First-principles data

LuGa3O6 (Cm), (010) in-plane biaxial strain of -1.2% by SevenNet-0 (machine-learned potential) => energy relative to the unstrained structure 2.860 meV per atom, mean in-plane stress σ_∥ (positive = tensile) -3.191 GPa
CuZn5O6 (Cm) by MACE-MPA-0 (machine-learned potential) => volume per atom 12.4 Å³ per atom
SnHgSTe (R3m) by PET-OMAD-S (machine-learned potential) => formation enthalpy -0.10 eV per atom
MgCdZn2Te4 (P3m1) by PBE => density ρ 4.976 g/cm³, mean distance to the closest neighbouring atom 2.736 angstrom, lattice parameter a 4.492 angstrom, cell length c 14.86 angstrom, ⟨d⟩ from the Te site to its 4 NNs 2.764 angstrom
La2NiTiO6 (Fm-3m) by r2SCAN (remark: not the ground state) => calculated VBM–CBM gap 2.02 eV
CdI2-type HfS2, (0001) in-plane biaxial strain of +2% by PBE+D3(BJ) => static dielectric constant 30.5 [experimental value: unstrained HfS2 (CdI2 type, P-3m1): static permittivity 23.1 (in the basal plane, 298 K, from oscillator fit to reflectance, infrared reflectance)]
SiPH6F, 2D form by PBE+D2 => m_e* 0.58 m_e
KInSe2 (P-4m2) by PBEsol => formation enthalpy -0.76 eV per atom
LiAlS2 (P3m1) by mBJ (remark: doubtful) => hole effective mass m_h* harmonically averaged over directions 1.163 m_e
Li2BeSiO4 (Pc), +0.75% uniaxial strain along [010] by HSE06@PBE => calculated VBM–CBM gap 7.88 eV
Cs2HgS2O6 (R-3m) by MACE-MPA-0+D3(BJ) (machine-learned potential) => softest optical mode frequency at q = 0 (negative if unstable) 60.65 cm⁻¹
Li2MgCr3O8 (R-3m) by PBE+U => lattice parameter a 5.856 angstrom, cell length c 14.69 angstrom
SbNbC2, sheet, +1.2% uniaxial strain in its plane, at right angles to a shortest lattice vector by SevenNet-0 (machine-learned potential) => energy relative to the unstrained structure 0.768 meV per atom, 2D uniaxial stress σ (positive in tension) 0.780 N/m
Sc3CoB2C2 (Imm2), (010) in-plane biaxial strain of +1% by PBEsol => lattice parameter a 3.513 angstrom, unit cell dimension b 4.368 angstrom, cell length c 12.25 angstrom, density ρ 4.229 g/cm³, mean distance to the closest neighbouring atom 1.919 angstrom, smallest first-neighbour distance of cobalt 2.055 angstrom
SrTiO3 (P4/mbm), +1.6% biaxial strain in the (110) plane by B3LYP => calculated minimum direct energy gap 3.638 eV [experimental value: unstrained SrTiO3 (perovskite, Pm-3m): smallest direct gap 3.75 eV (ellipsometry)]
In2PSb (P3m1) by PBE => formation enthalpy -0.11 eV per atom
Mo3Nb3CN5 (P4mm) by PET-OMat-S (machine-learned potential) => volume per atom 10.6 Å³ per atom
Bi2SeTe2, 2D form by HSEsol => calculated minimum direct energy gap 1.666 eV
A-type Y2O3 (P-3m1) by r²SCAN+D3(BJ) => shear sound speed (polycrystalline) 3.130 km/s, θ_D^el 440.5 K [experimental value: Y2O3 (Ia-3): transverse speed of sound 3.67 km/s (polycrystal, 99.99% dense, ultrasonic pulse-echo); Y2O3 (cubic, Ia-3): Debye temperature 465 K (single crystal)]
ScGaN2 (R-3m), (10-10) in-plane biaxial strain of +1%, no out-of-plane cell relaxation by PBE => energy relative to the unstrained structure 2.995 meV per atom, mean in-plane stress σ_∥ (positive = tensile) 4.668 GPa
LaYS3 (P3m1), ε_[0001] = +3.6%, uniaxial by GW (G0W0 from PBE) => calculated VBM–CBM gap 3.35 eV [experimental value: unstrained LaYS3 (P21/m): band gap 2.0 eV (at an unstated temperature)]
CrCl2 (Pnn2) by PBEsol (remark: doubtful) => m_e* 1.85 m_e
Co2PtNiGe8 (C2/m) by r2SCAN => smallest first-neighbour distance of platinum 2.559 angstrom, longest Pt bond length in the first coordination shell 2.606 angstrom
PbPdO2 (Imma) by AM05 => DOS within ~0.4 eV of E_F 0.124 states/eV per atom